DFT results

| crystal | symmetry | system | lab value | theory | remark | result |
|---|---|---|---|---|---|---|
| In2Al3As3Sb2 | R3m | - | - | r2SCAN | - | a-axis lattice constant 4.252 Å; cell length c 52.71 Å; mass per unit volume 4.701 g/cm³; mean distance to the closest neighbouring atom 2.574 Å |
| KAsF6 | R-3 | - | a = 7.348, c = 7.274 Å (291 K, diffraction) | r2SCAN | - | a-axis lattice constant 7.310 Å; cell length c 7.170 Å; mass per unit volume 3.423 g/cm³; mean distance to the closest neighbouring atom 1.881 Å; shortest F–neighbor distance in the first coordination shell 1.741 Å; first-shell F bond distance (max.) 1.741 Å |
| Al₃BP₃Sb | Amm2, #38 | - | - | r2SCAN | - | a-axis lattice constant 3.830 Å; cell parameter along the b axis 7.654 Å; cell length c 10.96 Å; mass per unit volume 3.169 g/cm³; mean distance to the closest neighbouring atom 2.220 Å |
| Zr4Mo4Al3Ga | Amm2 | +1.2% biaxial strain in the (001) plane | - | r2SCAN | - | a-axis lattice constant 5.467 Å; cell parameter along the b axis 5.467 Å; cell length c 14.79 Å; mass per unit volume 6.759 g/cm³; mean distance to the closest neighbouring atom 2.756 Å; shortest Ga–neighbor distance in the first coordination shell 2.739 Å |
| RaSnF₆ | R3̄, #148 | 6 GPa | - | r2SCAN | - | a-axis lattice constant 7.262 Å; cell length c 7.293 Å; mass per unit volume 6.860 g/cm³; mean distance to the closest neighbouring atom 2.065 Å; shortest Ra–neighbor distance in the first coordination shell 2.769 Å; first-shell Ra bond distance (max.) 2.887 Å |
| InGeGaTe₃ | C2, #5 | - | - | r2SCAN | - | a-axis lattice constant 7.392 Å; cell parameter along the b axis 12.73 Å; cell length c 4.284 Å; mass per unit volume 6.468 g/cm³; mean distance to the closest neighbouring atom 2.995 Å; average nearest-neighbor distance around Ga (CN = 6) 3.005 Å |
| PtPdIn | C2/m, #12 | - | - | r2SCAN | - | a-axis lattice constant 8.741 Å; cell parameter along the b axis 4.133 Å; cell length c 5.670 Å; mass per unit volume 13.88 g/cm³; mean distance to the closest neighbouring atom 2.769 Å; conventional unit cell angle β 103.5 degrees |
| In2AlAs2Sb | I-4m2 | at 3 GPa | - | r2SCAN | - | a-axis lattice constant 4.258 Å; cell length c 17.98 Å; mass per unit volume 5.382 g/cm³; mean distance to the closest neighbouring atom 2.564 Å; shortest As–neighbor distance in the first coordination shell 2.471 Å; first-shell As bond distance (max.) 2.616 Å |
| SnGeSi | P3m1 | - | - | PBEsol | - | a-axis lattice constant 4.141 Å; cell length c 20.57 Å; mass per unit volume 4.770 g/cm³; mean distance to the closest neighbouring atom 2.488 Å |
| B₂PSb | P4̄m2, #115 | - | - | PBEsol | - | a-axis lattice constant 3.426 Å; cell length c 4.906 Å; mass per unit volume 5.026 g/cm³; mean distance to the closest neighbouring atom 2.063 Å; shortest Sb–neighbor distance in the first coordination shell 2.208 Å; first-shell Sb bond distance (max.) 2.208 Å |
| Cu₂HgGeSe₂Te₂ | Fmm2, #42 | under biaxial strain of +0.8% in the (010) plane | - | r2SCAN | - | a-axis lattice constant 8.546 Å; cell parameter along the b axis 8.465 Å; cell length c 11.58 Å; mass per unit volume 6.448 g/cm³; mean distance to the closest neighbouring atom 2.513 Å; shortest Te–neighbor distance in the first coordination shell 2.565 Å |
| TiTaW₄ | Cmmm, #65 | - | - | r2SCAN | - | a-axis lattice constant 4.487 Å; cell parameter along the b axis 9.649 Å; cell length c 4.492 Å; mass per unit volume 16.46 g/cm³; mean distance to the closest neighbouring atom 2.727 Å |
| zinc-blende BeTe | - | - | a = 5.626 Å (sphalerite, 298 K), density 5.09 g/cm³ (zincblende, calculated (X-ray) density) | r2SCAN | - | a-axis lattice constant 5.657 Å; mass per unit volume 5.012 g/cm³; mean distance to the closest neighbouring atom 2.450 Å; shortest Be–neighbor distance in the first coordination shell 2.450 Å; first-shell Be bond distance (max.) 2.450 Å |
| ZrMoSe₃Te | P3m1, #156 | under biaxial strain of +0.5% in the (0001) plane | - | r2SCAN+rVV10 | - | a-axis lattice constant 3.534 Å; cell length c 13.42 Å; mass per unit volume 6.310 g/cm³; mean distance to the closest neighbouring atom 2.652 Å; shortest Te–neighbor distance in the first coordination shell 2.899 Å; first-shell Te bond distance (max.) 2.899 Å |
| Sc₁₀CuAu | I4/mmm, #139 | - | - | r2SCAN | doubtful: two programs disagree under PBEsol | a-axis lattice constant 4.683 Å; cell length c 25.23 Å |
| La2AgIn3 | Cm | - | - | r2SCAN | - | a-axis lattice constant 11.44 Å; cell parameter along the b axis 4.974 Å; cell length c 7.913 Å; mass per unit volume 7.370 g/cm³; mean distance to the closest neighbouring atom 3.014 Å; conventional unit cell angle β 133.1 degrees |
| α-RbN3 | I4/mcm | - | a = 6.36 Å (tetragonal), density 2.79 g/cm³ | r2SCAN | - | a-axis lattice constant 6.313 Å; cell length c 7.481 Å; mass per unit volume 2.840 g/cm³; mean distance to the closest neighbouring atom 1.657 Å; mean shortest distance from N to any other atom 1.177 Å |
| ordered Hf₀.₅Zr₀.₅TaN₂ | Pmm2, #25 | - | - | r2SCAN | - | a-axis lattice constant 3.047 Å; cell parameter along the b axis 5.524 Å; cell length c 5.302 Å; mass per unit volume 12.80 g/cm³; mean distance to the closest neighbouring atom 2.217 Å |
| ordered Sc₀.₂₅Ga₀.₂₅Al₀.₅N | Cmmm, #65 | - | - | HSE06 | - | a-axis lattice constant 5.938 Å; cell parameter along the b axis 8.396 Å; cell length c 2.993 Å; mass per unit volume 5.000 g/cm³; mean distance to the closest neighbouring atom 2.082 Å; shortest Al–neighbor distance in the first coordination shell 2.099 Å |
| Cd4SSe3 | Pmn21 | - | - | HSE06 | - | a-axis lattice constant 8.604 Å; cell parameter along the b axis 7.452 Å; cell length c 7.009 Å; mass per unit volume 5.311 g/cm³; mean distance to the closest neighbouring atom 2.592 Å; average nearest-neighbor distance around Se (CN = 4) 2.659 Å |
| ordered AlAs₀.₂Sb₀.₈ | R3m, #160 | 0.5 GPa | - | r2SCAN | - | a-axis lattice constant 4.291 Å; cell length c 52.58 Å; mass per unit volume 4.141 g/cm³; mean distance to the closest neighbouring atom 2.601 Å; shortest As–neighbor distance in the first coordination shell 2.463 Å; first-shell As bond distance (max.) 2.575 Å |
| NbRu₂Pt | P4/mmm, #123 | - | - | r2SCAN | - | a-axis lattice constant 3.918 Å; cell length c 3.848 Å; mass per unit volume 13.78 g/cm³; mean distance to the closest neighbouring atom 2.746 Å |
| ordered Mg₀.₂Zn₀.₈Se₀.₄Te₀.₆ | I4̄m2, #119 | under uniaxial strain of -2.4% in the [001] direction | - | HSE06 | - | a-axis lattice constant 4.307 Å; cell length c 29.22 Å; mass per unit volume 5.065 g/cm³; mean distance to the closest neighbouring atom 2.585 Å; shortest Mg–neighbor distance in the first coordination shell 2.576 Å; first-shell Mg bond distance (max.) 2.576 Å |
| GaB2As3 | Imm2 | - | - | r2SCAN | - | a-axis lattice constant 3.560 Å; cell parameter along the b axis 10.74 Å; cell length c 5.128 Å; mass per unit volume 5.353 g/cm³; mean distance to the closest neighbouring atom 2.136 Å |